First-principles data

## AgAlSnTe2S2 (C2, monoclinic)
HSE12s results
calculated electronic band gap: 1.87 eV

## Sb3GaN2As2 (Amm2, orthorhombic), on the lattice of In3GaN2As2
hybrid DFT (HSE06) results
calculated electronic band gap: 0.00 eV

## SnZn4SSe4 (R3m)
r²SCAN+rVV10 results
calculated electronic band gap: 0.26 eV

## ordered Ga0.5Al0.5Sb (P3m1, trigonal)
GW (G0W0 from PBE) results
calculated electronic band gap: 0.74 eV

## ZrTiPd (P4/nmm, tetragonal), +1.6% biaxial strain in the (001) plane
PBEsol+SOC results
calculated electronic band gap: 0.00 eV

## TaRuC (P-62m, hexagonal)
hybrid DFT (HSE06) results
calculated electronic band gap: 0.00 eV

## Al5N2P2Sb (R3m), +2.25% uniaxial strain along [11-20], other dimensions held
DFT (r2SCAN) results
calculated electronic band gap: 0.00 eV

## ordered LiMg0.5Hg0.5F3 (R3, rhombohedral)
optB86b-vdW results
calculated electronic band gap: 2.99 eV

## MgYIr2In2 (P-3m1, trigonal)
HSE12s results
calculated electronic band gap: 0.00 eV

## CuAuSn (I4/mmm)
LAK results
calculated electronic band gap: 0.00 eV

## LiAuAs2 (C2/m, monoclinic)
hybrid DFT (HSE06) results
calculated electronic band gap: 0.60 eV

## ordered Sr0.5Ca0.5SnO3 (Imm2, orthorhombic)
DFT (r2SCAN) results
calculated electronic band gap: 2.82 eV

## CaSb2 (P21/m)
AM05 results
calculated electronic band gap: 0.00 eV
observed: band gap 0 eV (a metal, no gap)

## Zr2CuPdAl2 (C2/m, monoclinic)
DFT (r2SCAN) results
calculated electronic band gap: 0.00 eV

## AgTlTe (Pnma, orthorhombic)
WC results
calculated electronic band gap: 0.53 eV

## ordered Si0.5Ge0.5 (Pmma, orthorhombic), +3% biaxial strain in the (010) plane
AM05 results
calculated electronic band gap: 0.00 eV
observed: Si0.5Ge0.5 (alloy, amorphous): optical gap 1.45 eV (film, hydrogenated a-Si,Ge:H, about 50 at.% Ge, glow discharge, Tauc plot)

## TiTaVC2 (C2)
HSE12s results
calculated electronic band gap: 0.00 eV

## Ba2ZrPdO6 (Fm-3m, cubic)
rSCAN results
calculated electronic band gap: 1.40 eV

## C54 RuAl2, +1% biaxial strain in the (100) plane, other dimensions held
r²SCAN+SOC results
remark: doubtful: the gap is so narrow that the bands may be crossed or inverted
calculated electronic band gap: 0.10 eV
observed: unstrained RuAl2 (Fddd): band gap 0.3 eV (polycrystal, 95% dense, Arrhenius fit of resistivity above 500 K)

## wurtzite CdSe (P63mc), +0.8% biaxial strain in the (11-20) plane
B3PW91 results
calculated electronic band gap: 1.59 eV
observed: unstrained CdSe (P63mc): band gap 1.7 eV (bulk)

## LiBaSrO6I (R3, rhombohedral)
DFT-PBEsol results
calculated electronic band gap: 2.40 eV

## coesite (SiO2), +1.2% biaxial strain in the (100) plane
DD-r²SCANH results
calculated electronic band gap: 10.17 eV
observed: unstrained SiO2 (phase not stated): band gap 9.0 eV (300 K)

## CaGa2SiN4 (I-42m, tetragonal), at 3 GPa
hybrid DFT (HSE06) results
calculated electronic band gap: 3.22 eV

## KInC2O6 (R-3, rhombohedral), +0.8% biaxial strain in the (0001) plane
DFT (LDA) results
calculated electronic band gap: 3.59 eV